{"compound": "Cd1 Mg1 O6 Zn4", "space_group": "Cm, No. 8", "system": "(010) surface, 5.0 Å thick layer", "method": "vdW-DF-cx", "electron affinity [eV]": 4.43}
{"compound": "CdSb-type ZnAs", "method": "BLYP+D3", "computed band gap [eV]": 0.51, "expt.": "band gap = 0.9 eV (diffuse reflectance)"}
{"compound": "wurtzite ZnS", "system": "P substituting for S (P_S), substituted fraction x = 1/18", "method": "DFT-PBE", "substitution energy [eV]": 2.40}
{"compound": "Al1 O6 Pb2 Ta1", "space_group": "Fm3̄m, No. 225", "method": "MACE-MPA-0 (machine-learned potential)", "shear modulus (Hill average) [GPa]": 80.39, "Young's modulus (Hill average) [GPa]": 207.7, "elastic constant C11 [GPa]": 243.4, "elastic constant C12 [GPa]": 127.7, "elastic constant C44 [GPa]": 100.2, "highest zone-centre vibration of the computed cell [cm⁻¹]": 765.5}
{"compound": "Bi1 Na1 O2", "space_group": "C2/c, No. 15", "system": "(001) surface, 7.2 Å thick layer", "method": "revPBE", "electron affinity [eV]": 2.71}
{"compound": "sanmartinite (ZnWO₄)", "method": "vdW-DF", "volume [Å³/atom]": 11.8, "expt.": "volume = 11.07 Å³/atom (293 K, diffraction)"}
{"compound": "ordered In₀.₅Ga₀.₅S₀.₅Se₀.₅", "space_group": "R3m, No. 160", "system": "two-dimensional crystal, N = 3 layers", "method": "PBE0@PBE", "remark": "doubtful", "electron affinity [eV]": 4.20}
{"compound": "As", "system": "sheet", "method": "hybrid DFT (HSE06)", "ionization potential [eV]": 4.79}
{"compound": "2H-WTe₂", "space_group": "P6₃/mmc, No. 194", "system": "neutral Li interstitial defect (Liᵢ), 24-atom supercell, referenced to the pure elements", "method": "DFT (r2SCAN)", "remark": "doubtful: it includes the strain energy of another functional's geometry", "formation energy [eV]": 0.17}
{"compound": "FeB-type HfSi", "space_group": "Pnma", "system": "(100) surface, 13.7 Å film", "method": "DFT (LDA)", "remark": "doubtful: it includes the strain energy of another functional's geometry", "surface energy [J/m2]": 2.76}
{"compound": "tausonite (SrTiO₃)", "system": "F substituting for O (F_O), substituted fraction x = 1/24", "method": "SevenNet-0+D3(BJ) (machine-learned potential)", "substitution energy [eV]": -0.42}
{"compound": "Al1 N1 Ti2", "space_group": "P6₃/mmc, No. 194", "system": "In substituting for Al (In_Al), substituted fraction x = 1/8", "method": "MACE-MPA-0 (machine-learned potential)", "substitution energy [eV]": 0.47}
{"compound": "Br1 Cd1 N1 Zn1", "space_group": "R3m, No. 160", "system": "(112̄0) surface, 5.2 Å thick layer", "method": "DFT-PBE", "electron affinity [eV]": 4.35}
{"compound": "Mo1 S2 Se2 Ta1", "space_group": "P3m1, No. 156", "system": "As substituting for S (As_S) (next to 3 Ta), substituted fraction x = 1/8", "method": "SevenNet-l3i5 (machine-learned potential)", "remark": "doubtful: it includes the strain energy of another functional's geometry", "substitution energy [eV]": 1.42}
{"compound": "Hf1 S1 Se1", "space_group": "P3m1, No. 156", "system": "two-dimensional crystal, N = 3 layers", "method": "PET-OMAD-S+D3(BJ) (machine-learned potential)", "cleavage energy [J/m2]": 0.72}
{"compound": "H6 Pb1 Sn1 Zr2", "space_group": "Amm2, No. 38", "method": "DFT (LDA)", "remark": "doubtful: it includes the strain energy of another functional's geometry", "energy of mixing from ZrSnH3 and ZrPbH3 in the Cmcm structure [meV/atom]": 2.268}
{"compound": "ordered Mg₀.₅Zn₀.₅S₀.₂₅Te₀.₇₅", "space_group": "Cm, No. 8", "system": "(010) surface, 6.4 Å thick layer", "method": "DFT-PBEsol", "ionization potential [eV]": 5.51}
{"compound": "Bi1 Li1 O3", "space_group": "R3̄c, No. 167", "method": "DFT-PBE", "formation energy [eV/atom]": -1.18}
{"compound": "Nb1 S2 Se2 W1", "space_group": "P6̄m2, No. 187", "method": "r2SCAN+rVV10", "remark": "doubtful", "density of states within about 0.4 eV of the Fermi level [states/eV per atom]": 0.365}
{"compound": "ordered AlAs₀.₅Sb₀.₅", "space_group": "P3m1, No. 156", "system": "Te substituting for As (Te_As), substituted fraction x = 1/9", "method": "DFT-PBEsol", "remark": "doubtful", "net spin moment of the cell [μB]": 0.369, "largest spin moment on one atom [μB]": 0.006}
{"compound": "Ta", "space_group": "Im3̄m, No. 229", "system": "(110) surface, 13.9 Å thick layer", "method": "DFT (LDA)", "work function [eV]": 4.99, "expt.": "work function = 4.8 eV (bcc, (110) face)"}
{"compound": "C", "system": "P substitutional (P_C) in a sheet, 3.12% P-doped", "method": "PW91", "net spin moment of the cell [μB]": 0.999, "largest spin moment on one atom [μB]": 0.138}
{"compound": "Sn2GeSi", "space_group": "R3m", "system": "(11-20) surface, 6.4 Å film, hydrogen-capped", "method": "hybrid DFT (HSE06)", "computed band gap [eV]": 1.84}
{"compound": "zinc-blende CuBr", "system": "(110) surface, 4.0 Å thick layer", "method": "hybrid DFT (HSE06)", "computed band gap [eV]": 2.98, "expt.": "bulk CuBr (F-43m): optical gap = 2.97 eV (the lowest exciton, extrapolated to 0 K)"}